Formula & Symmetry & Case & Method & Remark & Result & observed \\
\hline
VHoO4 & I4_1/a, #88 & - & HSE06 & 4f levels left out & computed band gap 4.32 eV & VHoO4 (I41/amd): band gap = 3.79 eV (optical absorption) \\
Ni3Zr3Sb4(110) surface & I-43d, #220 & non-spin-polarized & r²SCAN+rVV10 & - & WF 4.57 eV & - \\
Ba3NiNb2O9 & P-3m1 & (10-11) surface & r2SCAN & - & γ_surf 1.17 J/m² & - \\
Cd5TeSe4 & P3m1 & - & r²SCANh & - & E_form -0.76 eV/atom & - \\
ZnTi3N2 & P63/mmc & dilute S solute & PBEsol & - & solution energy of S on the N site -0.45 eV; enthalpy of solution of S substituting for N at the solubility limit 2.14 eV; S_N defect relaxation volume ΔV_rel 9.0 Å3 & - \\
SnZnLi2Te4 & I-42m, #121 & - & r²SCAN+rVV10 & - & E_form -0.63 eV/atom & - \\
Zn7Pt4La3(011) surface & Immm, #71 & - & r2SCAN & - & WF 3.69 eV & - \\
Ba15WP48 & P1 & - & r²SCAN+rVV10 & - & mean atomic volume 24.8 Å³/atom & - \\
Pd2PtP & Pnma & - & r2SCAN & - & mean atomic volume 14.8 Å³/atom & - \\
Ru2O5 & C2/c & (20-1) surface & RPBE & - & CH3 adsorption energy using the revised PBE functional of Hammer, Hansen and Nørskov 0.41 eV & - \\
InZnAgSe3 & C222_1, #20 & - & r2SCAN & - & theoretical density 5.56 g/cm3; formation energy with respect to competing phases 16 meV atom⁻¹; cohesive energy 3.01 eV/atom & - \\
NiTa & R-3m, #166 & - & r2SCAN & - & minimum swap energy ΔE_swap over pairs of unlike atoms -0.53 eV & - \\
ZnCo2Si(102) surface & P4/mmm, #123 & - & r2SCAN & - & γ_surf 1.86 J/m² & - \\
OsNb5 & Cmmm, #65 & - & r2SCAN & - & E_form -0.22 eV/atom & - \\
Ru2NiU(111) surface & P4/mmm, #123 & - & PET-MAD, on structures that it relaxed and DFT didn't & on (111), next to Ni and Ru & dissociative adsorption energy of H2 with fragments on neighboring sites, relaxed and evaluated with a machine-learned potential -1.63 eV & - \\
KCaI3 & Cmcm & - & a hybrid's calculation of manganese's light (HSE06 ΔSCF on r²SCAN+U's structure, scaled to measurement) & - & Mn²⁺ emission energy 2.113 eV & - \\
PdNiAs(20-21) surface & P-62m, #189 & non-spin-polarized & r2SCAN & - & WF 4.78 eV & - \\
PtNi2V & I4/mmm, #139 & - & r2SCAN & - & theoretical density 12.32 g/cm3; cohesive energy 5.25 eV/atom; density of states at the Fermi energy 0.659 per eV per atom & - \\
NaInSi2O6 & C2/c & - & r2SCAN & - & theoretical density 4.13 g/cm3; formation energy with respect to competing phases -23 meV atom⁻¹; cohesive energy 5.62 eV/atom & density = 4.13 g/cm³ (pyroxene, calculated from X-ray cell) \\
Ti2Cr2C3 & R-3m & - & r2SCAN & - & bulk modulus B 162 GPa & - \\
ordered Hf0.5Ti1.5Si & Fmm2, #42 & - & r2SCAN & - & minimum swap energy ΔE_swap over pairs of unlike atoms -0.02 eV & - \\
ilmenite-type ZnTiO3 & R-3 & - & an optimally tuned hybrid (PBE-based) & - & optimally tuned αSR 22.1 %; WF spread Ω for the orbital used to tune the hybrid 1.07 Å² & - \\
SnSc2Se4 & Fd-3m, #227 & - & HSE06 & - & computed band gap 1.17 eV & - \\
Ho9NaSi6O26 & P3, #143 & - & r2SCAN & - & mean atomic volume 12.0 Å³/atom & - \\
W4Nb4Ta & I4/mmm, #139 & - & r2SCAN & 50% if the elements aren't told apart & Wulff area fraction of the main facet family 32 % & - \\
NiAs-type SnPt & P6_3/mmc, #194 & - & r²SCAN+rVV10 & - & E_form -0.62 eV/atom & formation enthalpy = -117 kJ/mol (give or take 0.022, at 298 K, by direct calorimetry) \\
Bi2Sr5O2 & P4/mmm, #123 & - & HSE06 & - & computed direct band gap 1.19 eV & - \\
Ag2NaSbO4 & P4_122, #91 & - & r2SCAN & - & mean atomic volume 13.6 Å³/atom & - \\
CrRh5 & Cmmm & - & r2SCAN & - & highest magnetic moment on any atom 2.60 μB; magnetization 0.13 T; absolute DOS spin polarization at EF 25 %; ferromagnetic stabilization energy relative to the lowest competing magnetic order 64 meV per magnetic atom & - \\
MgO2 & Pa-3 & - & r²SCAN+rVV10 & - & E_form -1.93 eV/atom & formation enthalpy = -148.9 kcal/mol (298 K) \\
Sn2InAs(116) surface & I-42d, #122 & - & r²SCAN+rVV10 & - & γ_surf 0.60 J/m² & - \\
La2Si3O9 & C2/c & - & HSE06 & - & computed band gap 6.87 eV & - \\